{"compound": "RbLiZnO2", "space_group": "C2/m", "method": "DFT-PBEsol", "hole mass (harmonic mean over directions) [m_e]": 1.357, "shear modulus (Hill average) [GPa]": 30.69, "Young's modulus (Hill average) [GPa]": 78.81, "Poisson's ratio (Hill average)": 0.284, "longitudinal speed of sound in a polycrystal [km/s]": 4.663, "transverse speed of sound in a polycrystal [km/s]": 2.562}
{"compound": "Ga2Al2P3Sb", "space_group": "C2", "system": "pressurized to 3 GPa", "method": "DFT-r2SCAN", "lowest optical phonon at the zone centre (negative if imaginary) [cm⁻¹]": 94.18}
{"compound": "HgCd3S2Se2", "space_group": "R3m", "method": "PET-OMAD-S (machine-learned potential)", "remark": "without LO-TO splitting", "highest zone-center phonon [cm-1]": 280}
{"compound": "CoAsO4", "space_group": "C2/m", "system": "pressurized to 2 GPa", "method": "MACE-MPA-0+D3(BJ) (machine-learned potential)", "remark": "without LO-TO splitting", "highest zone-center phonon [cm-1]": 615}
{"compound": "NiAgIn4", "space_group": "P4/mmm", "method": "r2SCAN+rVV10", "density of states within about 0.2 eV of the Fermi level [states/eV per atom]": 0.342}
{"compound": "La3NOS2", "space_group": "C2/m", "method": "DFT-r2SCAN", "lattice constant a [Å]": 15.88, "lattice constant b [Å]": 4.091, "lattice constant c [Å]": 10.07, "density [g/cm³]": 5.237, "mean distance to the nearest neighbour [Å]": 2.508, "β of the conventional cell [°]": 97.74}
{"compound": "Mg3Y2La", "space_group": "P4/mmm", "system": "at the lattice parameters of Mg3Y2Sc", "method": "MACE-MPA-0 (machine-learned potential)", "lowest optical phonon at the zone centre (negative if imaginary) [cm⁻¹]": 79.30}
{"compound": "LaGa2", "space_group": "P6/mmm", "method": "vdW-DF2", "volume [Å³/atom]": 26.4, "expt.": "volume = 23.72 Å³/atom (293 K, diffraction)"}
{"compound": "CsBrF2", "space_group": "Pnnm", "method": "DFT-PBEsol", "transverse speed of sound in a polycrystal [km/s]": 0.973, "elastic Debye temperature [K]": 108.3}
{"compound": "Sc2In2Se5S", "space_group": "Cm", "method": "r2SCAN+D3(BJ)", "volume [Å³/atom]": 26.0}
{"compound": "In2TlAl2Sb5", "space_group": "Imm2", "system": "pressurized to 3 GPa", "method": "DFT-PBEsol", "remark": "without LO-TO splitting", "highest zone-center phonon [cm-1]": 327}
{"compound": "YCuOSe", "space_group": "P4/nmm", "system": "pressurized to 10 GPa", "method": "DFT-HSE06", "theoretical band gap [eV]": 2.90, "expt.": "YCuOSe (tetragonal, P4/nmm) at ambient pressure: optical gap = 2.58 eV (powder, direct, diffuse reflection)"}
{"compound": "Ca2ZnNi2", "space_group": "Immm", "system": "(100)-plane biaxial strain: +1.6%, cell clamped out of plane", "method": "DFT-PBEsol", "density of states within about 0.2 eV of the Fermi level [states/eV per atom]": 0.522, "energy relative to the unstrained cell [meV/atom]": 4.008, "mean in-plane stress, positive in tension [GPa]": 2.090}
{"compound": "Mo2GeSi3", "space_group": "Cm", "method": "DFT-PBEsol", "lowest optical phonon at the zone centre (negative if imaginary) [cm⁻¹]": 180.1, "electron-phonon coupling constant λ": 0.099, "electrons' mean free path at 300 K [nm]": 31.75}
{"compound": "BaLaCu2Sb2", "space_group": "P-3m1", "method": "WC", "density of states within about 0.2 eV of the Fermi level [states/eV per atom]": 0.588}
{"compound": "SnPbGeCSi8", "space_group": "P1", "method": "DFT (LDA)", "remark": "doubtful: it includes the strain energy of another functional's geometry", "energy of mixing from SnPbGe2Si8 and SnPbC2Si8 in the P1 structure [meV/atom]": 23.87}
{"compound": "Sr3Al2As3P", "space_group": "C2", "system": "under uniaxial strain of +2.4% in the [100] direction, other dimensions fixed", "method": "DFT-PBEsol", "remark": "without LO-TO splitting", "highest zone-center phonon [cm-1]": 383}
{"compound": "Re4S4TeSe3", "space_group": "R3m", "method": "DFT-PBEsol", "formation energy [eV/atom]": -0.51}
{"compound": "stannite Cu2HgSnSe4", "system": "+1.5% uniaxial strain parallel to [110]", "method": "N12", "volume [Å³/atom]": 24.6, "expt.": "unstrained Cu2HgSnSe4 (I-42m): volume = 24.25 Å³/atom (diffraction)"}
{"compound": "Ba2Cu2Cd2S5", "space_group": "C2/m", "method": "SG4", "volume [Å³/atom]": 21.9}
{"compound": "NaCdP", "space_group": "P-6m2", "method": "HSE03", "theoretical smallest direct gap [eV]": 0.651}
{"compound": "Na2LiBrI2", "space_group": "Cmcm", "method": "AM05", "theoretical band gap [eV]": 3.81}
{"compound": "HfTaTi2N2", "space_group": "Pm", "method": "WC", "theoretical band gap [eV]": 0.00}
{"compound": "Na3HgF6", "space_group": "R3", "method": "DFT-PBEsol", "elastic constant C11 [GPa]": 52.91, "elastic constant C12 [GPa]": 46.92, "elastic constant C13 [GPa]": 29.86, "elastic constant C33 [GPa]": 48.18, "elastic constant C44 [GPa]": 7.04}